Simulation summary

[PBE] zinc-blende GaP (F-43m), (110) surface, 11.5 Å film: electron affinity (EA) = 4.12 eV [expt.: electron affinity = 3.74 eV ((110) face, photoemission ionisation energy less the band gap)]